r2SCAN meta-GGA run on Na2MoO4 (space group Fd-3m) finished: volume = 13.3 Å³/atom; vs expt.: volume 13.50 Å³/atom (298 K, diffraction)
PBE0 run on B2 HfRu finished: volume = 16.9 Å³/atom; vs expt.: volume 16.77 Å³/atom (diffraction)
r2SCAN meta-GGA run on monoclinic KEuGeS4 (space group P21, no. 4) finished: volume = 26.5 Å³/atom; vs expt.: volume 25.33 Å³/atom (167 K, diffraction)
r²SCAN+D3 run on alpha-CuInSe2 finished: volume = 24.2 Å³/atom; vs expt.: volume 24.24 Å³/atom (diffraction)